According to PBEsol, substitutional Bi on the Pd site (Bi_Pd) in L12 VPd₃ (1 in 24) has a mean density of states in a window of roughly ±0.4 eV centred on EF of 1.012 states/eV per atom, a spin polarisation in the vicinity of the Fermi level of 80.15 %, a total spin magnetic moment of the cell of 13.71 μB and a maximum local spin moment of 1.680 μB.
At the PBEsol level, Na2PtO3 (C2/m) shows an average volume per atom of 11.3 Å³ per atom. Experimentally, Na2PtO3 (C2/c) has a volume of 11.23 Å³/atom (diffraction).
According to mBEEF, a (10-11) film of Fe3SnGe (about 8 Å thick (on the ordered crystal's own axes)) has a mean density of states in a window of roughly ±0.2 eV centred on EF of 0.620 states/eV per atom, a spin polarisation in the vicinity of the Fermi level of -17.92 % and a maximum local spin moment of 2.556 μB.
According to PBEsol, a neutral In vacancy in SrY3In4 (P4/mmm) (32-atom cell) has a mean density of states in a window of roughly ±0.4 eV centred on EF of 0.660 states/eV per atom.
At the r²SCAN level, substitutional Tc on the Re site (Tc_Re) in double perovskite Ba₂CoReO₆ (1 in 4) (remark: not the ground state; doubtful) shows a total spin magnetic moment of the cell of 14 μB.
According to PBEsol, WTa₄Nb₂ (Cm, #8) has a ΔEf of -0.02 eV per atom.
At the MACE-MPA-0+D3(BJ) (machine-learned potential) level, InSeS (Cm) shows a compression modulus of 30 GPa.
According to HSE06, Zn substituting for In (site 2 of 3) in In3Al2N3P2 (Cm) (1 in 9) (remark: doubtful: it includes the strain energy of another functional's geometry) has a substitution energy E_sub of 0.33 eV.
According to PBEsol+DMFT, a (001) slab of MnNiGe (Pnma, #62) (10.5 Å film) has a calculated energy gap of 0.00 eV.
According to PET-MAD-S 1.6 (machine-learned potential), LaAg₂Al₂ (P4/nmm, #129) has a compression modulus of 76 GPa.
According to GW (G0W0@HSE06), Li₂MgZrSe₄ (P2/m, #10) has a calculated energy gap of 1.68 eV.
At the PBEsol level, a (101̄1) slab of Ni₂AuSn₄ (R3̄m, #166) (7.2 Å film) shows a mean density of states in a window of roughly ±0.2 eV centred on EF of 0.430 states/eV per atom.
According to PBEsol, Sc2PdZn5 (P21/m) has a mean density of states in a window of roughly ±0.4 eV centred on EF of 0.458 states/eV per atom.
At the r²SCAN level, a neutral H interstitial (Hᵢ) in Ti₃Cu₂Al (P4/mmm, #123) (24-atom cell, from the pure elements) shows an E_form of -0.33 eV.
At the r2SCAN+D3(BJ) level, the (101) surface of IrO2 (P42/mnm) (12.9 Å film) shows a surface energy γ of 2.24 J m⁻².
According to PBEsol+SOC, neutral Br on the Sn site (Br_Sn) in Na₂MnSnBr₆ (R3, #146) (40-atom cell) has a total spin magnetic moment of the cell of 17.02 μB, a maximum local spin moment of 4.308 μB and a maximum absolute m_orb over all atomic sites of 0.109 μB.
At the PBEsol level, Fe substituting for Ru in Ru2Co3Cu5 (P-6m2) (25% Fe) shows a mean density of states in a window of roughly ±0.4 eV centred on EF of 0.872 states/eV per atom, a spin polarisation in the vicinity of the Fermi level of -10.97 %, a total spin magnetic moment of the cell of 9.076 μB and a maximum local spin moment of 2.087 μB.
At the r²SCAN level, Al substituting for In (next to 3 As and 1 P) in In2Ga3PAs4 (Cm) (1 in 6) shows a calculated largest Eg near the Fermi energy of 0.814 eV and a calculated energy gap between occupied and unoccupied states of 0.814 eV.
At the BEEF-vdW level, Mn substituting for Mg (9-fold site) in Ba3CaMg4 (P4/mmm) (1 in 16) shows a mean density of states in a window of roughly ±0.4 eV centred on EF of 1.016 states/eV per atom, a spin polarisation in the vicinity of the Fermi level of -4.44 %, a total spin magnetic moment of the cell of 4.498 μB and a maximum local spin moment of 4.173 μB.
At the HSE06 level, Cu₃HgCo₄S₈ (R3̄m, #166) shows a mean density of states in a window of roughly ±0.4 eV centred on EF of 0.277 states/eV per atom.
According to PBEsol, In₃BAs₂Sb₂ (Cm, #8) has an elastic Debye temperature θD of 248.6 K.
According to HSE06, substitutional Sb on the S site (Sb_S) (site 2 of 3) in Mo₃VS₆Se₂ (P6̄m2, #187) (1 in 18) has a mean density of states in a window of roughly ±0.4 eV centred on EF of 0.130 states/eV per atom, a spin polarisation in the vicinity of the Fermi level of -22.97 %, a total spin magnetic moment of the cell of 3.746 μB and a maximum local spin moment of 1.272 μB.
According to PBEsol, Ca₄Bi₄O₈I₃Br (Cm, #8) has a reciprocal of the direction-averaged inverse hole effective mass of 1.640 m₀ and an excess enthalpy over a mechanical mixture of Cmcm CaBiO₂I and Cmcm CaBiO₂Br of 2.453 meV per atom.
According to rev-vdW-DF2, the (11-20) surface of Li4BaAs2 (R-3m) (11.1 Å film) has an electron affinity χ of 2.99 eV.